Simulation summary

Ga2 In2 Se3 Te1 in P3m1, no. 156 by PBE+D3(BJ) → C33 34.20 GPa, C44 10.56 GPa
ordered Cd₀.₅Zn₀.₅Se in P3m1, no. 156, ε_biax = +0.5% in the (0001) plane by mBJ → calculated min. direct gap 2.183 eV [expt.: unstrained Cd0.5Zn0.5Se (alloy, F-43m): band gap = 2.1 eV (experimental value quoted from Adachi's 2009 compilation)]
KLaTi2O6 in P4/mmm, +2.4% biaxial strain in the (001) plane by PBEsol (remark: doubtful) → lowest zone-center optical phonon frequency (negative if imaginary) -187.4 cm⁻¹
Co6 P3 W2 in Pmmn, no. 59 by PBE → a-axis length 3.457 Å, lattice parameter b 12.85 Å, cell length c 5.692 Å
bcc Ta by r2SCAN+rVV10 → C44 79.43 GPa, VRH Poisson's ratio 0.349, longitudinal wave speed cL in a polycrystal 4.224 km/s, transverse elastic wave velocity in the polycrystal 2.036 km/s, elastic-constant Debye temperature TD 259.9 K [expt.: C44 = 82.49 GPa (bcc, single crystal, 300 K, adiabatic), Poisson's ratio = 0.34 (polycrystal, 295 K), longitudinal speed of sound = 4.146 km/s (bcc, zero-pressure term of linear pressure relation), transverse speed of sound = 2.07 km/s (ultrasonic), Debye temperature = 240 K (calorimetric, limit at 0 K)]
GeSiO4 in I41/amd by PBEsol → lowest zone-center optical phonon frequency (negative if imaginary) -133.5 cm⁻¹, mean high-frequency relative permittivity 4.173, mean long-wavelength refractive index 2.043, extraordinary minus ordinary refractive index 0.006
Ge1 Pd2 Pt2 Si1 in Cm, no. 8 by PET-MAD-S 1.6 (machine-learned potential) (remark: doubtful) → enthalpy of formation -0.59 eV/atom
ZnO in R-3m, on the lattice of NiO by rigid-ion Morse (force field) → Hill shear modulus 107.1 GPa, E_Hill 266.9 GPa, VRH Poisson's ratio 0.246, longitudinal wave speed cL in a polycrystal 6.577 km/s, transverse elastic wave velocity in the polycrystal 3.817 km/s, elastic-constant Debye temperature TD 602.0 K [expt.: unstrained ZnO (P63mc): shear modulus = 44.2 GPa, Young's modulus = 123 GPa, longitudinal speed of sound = 6.33 km/s, transverse speed of sound = 2.945 km/s (300 K); unstrained ZnO (hexagonal, P63mc): Poisson's ratio = 0.358 (polycrystal, 293 K); unstrained ZnO (wurtzite, P63mc): Debye temperature = 416 K (calorimetric, low-temperature limit)]
Ba1 O6 Sr1 Ti2 in Pmm2, no. 25, [100] axis strained by +2.25%, remaining dimensions unchanged by vdW-DF-cx → average electron effective mass 0.59 m₀
LaGaO3 in Imma, +1.5% uniaxial strain along [001] by PBE+D3 (remark: doubtful) → hole conductivity effective mass (directional harmonic mean) 1.526 m₀
Mg1 S2 Te2 Zn3 in P3m1, no. 156 by PBEsol → hole conductivity effective mass (directional harmonic mean) 0.234 m₀
Co2 O8 Si2 Sr1 in C2, no. 5 by PBE+U → enthalpy of formation -2.52 eV/atom
ScGaN2O8 in P-4 by MACE-MPA-0 (machine-learned potential) → C11 63.68 GPa, C12 16.19 GPa, C13 32.89 GPa, C33 49.04 GPa, C44 -168.5 GPa
alpha-quartz SiO₂ in P3₂21, no. 154, ε_biax = +1% in the (0001) plane by r²SCAN → calculated min. direct gap 6.826 eV [expt.: unstrained SiO2 (P42/mnm): optical gap = 8.75 eV (single crystal, 290 K, optical absorption threshold)]
Bi2 Sb2 Se3 Te3 in Pm, no. 6, [100], [010] shear strain component = +4.5% by PBE0@PBE (remark: doubtful: the step to a band edge, which was taken from another method's bands, may not hold here) → calculated band gap 0.60 eV
TaNb3S8 in P2/m by RPBE → density of states within about 0.4 eV of the Fermi energy 0.555 states/eV per atom
As1 Mg1 P1 Si1 in R3m, no. 160, ε_biax = +3% in the (0001) plane by PBEsol → a-axis length 4.011 Å, cell length c 19.92 Å, density 2.841 g/cm³, mean distance to the closest neighbouring atom 2.371 Å, shortest center-to-vertex distance in the P coordination polyhedron 2.465 Å, distance from P to its farthest first-shell neighbor 2.585 Å
ordered Sn₀.₅Si₀.₅O₂ in P2, no. 3, (100)-plane biaxial strain: +1.6%, cell clamped out of plane by PBE → energy relative to the unstrained structure 1.241 meV atom⁻¹, mean biaxial stress (tension positive) 1.156 GPa
9R-ZnS in R3m by PBEsol → Hill shear modulus 34.25 GPa, E_Hill 89.73 GPa, C11 127.4 GPa, C12 59.79 GPa, C13 46.49 GPa [expt.: ZnS (cubic, F-43m): shear modulus = 33 GPa (293 K, polycrystal average from single-crystal data); ZnS (phase not stated): Young's modulus = 75 GPa (CVD material)]
ZrSiGe2 in R3m by PBEsol+SOC (remark: doubtful) → density of states within about 0.2 eV of the Fermi energy 0.307 states/eV per atom
Ge4 S1 Se2 Te1 in Pm, no. 6, -0.75% [100] uniaxial strain by PBE0@PBE → calculated min. direct gap 1.854 eV
ZrWO5 in C2, Amm2 order by PBE → a-axis length 3.863 Å, lattice parameter b 13.68 Å, cell length c 3.860 Å, density 5.780 g/cm³, mean distance to the closest neighbouring atom 1.920 Å
D022 TaAl3 in I4/mmm, at 16 GPa by vdW-DF-C09 → calculated band gap 0.00 eV [expt.: TaAl3 (I4/mmm) at ambient pressure: band gap = 0 eV (metallic, no gap)]
N2 Sn1 Zn1 in P3m1, no. 156 by revPBE+D3(BJ) → bulk elastic modulus 126 GPa